{"formula": "RuSn₂", "sg": "I4/mcm, No. 140", "case": "at p = 15 GPa", "xc": "r²SCAN", "unit-cell parameter a [Å]": 6.203, "length of lattice vector c [Å]": 5.594, "volumetric mass density [g cm⁻³]": 10.44, "mean distance to the closest neighbouring atom [Å]": 2.715, "minimum first-shell distance around Ru [Å]": 2.715, "distance from ruthenium to the furthest atom in its first coordination sphere [Å]": 2.797, "experiment": "RuSn2 (I4/mcm) at ambient pressure: a = 6.389, c = 5.693 Å (diffraction)"}
{"formula": "ZnSiO3", "sg": "C2/m", "case": "-1.6% biaxial strain in the (010) plane", "xc": "GGA-PBE", "unit-cell parameter a [Å]": 12.12, "lattice parameter b [Å]": 2.886, "length of lattice vector c [Å]": 5.727, "volumetric mass density [g cm⁻³]": 4.873, "mean distance to the closest neighbouring atom [Å]": 1.769, "minimum first-shell distance around Zn [Å]": 1.908, "experiment": "unstrained ZnSiO3 (amorphous): density 3.86 g/cm³ (glass)"}
{"formula": "YCo₄Sb₂", "sg": "P4₂/mnm, No. 136", "xc": "GGA-PBE", "unit-cell parameter a [Å]": 7.589, "length of lattice vector c [Å]": 3.971}
{"formula": "AlBN₂", "sg": "P3m1, No. 156", "xc": "GGA-PBEsol", "unit-cell parameter a [Å]": 2.851, "length of lattice vector c [Å]": 4.669, "volumetric mass density [g cm⁻³]": 3.324, "mean distance to the closest neighbouring atom [Å]": 1.641, "minimum first-shell distance around Al [Å]": 1.802, "distance from aluminum to the furthest atom in its first coordination sphere [Å]": 1.891}
{"formula": "ScPb₂SbO₆", "sg": "P4/mmm, No. 123", "case": "at p = 2 GPa", "xc": "GGA-PBE", "unit-cell parameter a [Å]": 5.758, "length of lattice vector c [Å]": 4.100, "volumetric mass density [g cm⁻³]": 8.271, "mean distance to the closest neighbouring atom [Å]": 2.173, "minimum first-shell distance around Sb [Å]": 1.963, "distance from antimony to the furthest atom in its first coordination sphere [Å]": 2.050}
{"formula": "NaLiAg₂In₄S₈", "sg": "C2, No. 5", "case": "(001) plane strained biaxially by +1.5%", "xc": "GGA-PBEsol", "unit-cell parameter a [Å]": 8.436, "lattice parameter b [Å]": 11.34, "length of lattice vector c [Å]": 8.193, "volumetric mass density [g cm⁻³]": 4.074, "mean distance to the closest neighbouring atom [Å]": 2.492, "minimum first-shell distance around In [Å]": 2.458}
{"formula": "FeTl₂V₂O₈", "sg": "P4bm, No. 100", "xc": "PBE+U", "unit-cell parameter a [Å]": 9.075, "length of lattice vector c [Å]": 5.676}
{"formula": "BaHfInSi₂", "sg": "Cmmm, No. 65", "case": "at p = 0.5 GPa", "xc": "GGA-PBE", "unit-cell parameter a [Å]": 10.90, "lattice parameter b [Å]": 11.47, "length of lattice vector c [Å]": 3.887, "volumetric mass density [g cm⁻³]": 6.653, "mean distance to the closest neighbouring atom [Å]": 2.772, "minimum first-shell distance around Si [Å]": 2.349}